Calculated properties

As measured, SnSe2 (P-3m1) has a volume of 25.74 Å³/atom (diffraction).
Task: estimate the PET-OMAD-S+D3(BJ) (machine-learned potential) result for 1T-SnSe2 (P-3m1).
Answer: mean atomic volume 23.3 Å^3/atom

Q: What does GGA-PBEsol give for Al1 Cu2 Ga1 O4 (P3̄m1, trigonal) (ε_biax = +2.4% in the (0001) plane, all other strains zero)?
A: The elastic strain energy is 11.98 meV per atom and the average in-plane stress (tensile positive) is 7.587 GPa.

Q: What does optB86b-vdW give for Co1 Cr2 Ga1 (Fm3̄m, cubic)?
A: The magnetic moment is 1.35 Bohr magnetons per atom.

Q: What does GGA-PBE give for Co9 Fe1 (P6̄m2, hexagonal)?
A: The ΔH_f is 0.02 eV per atom.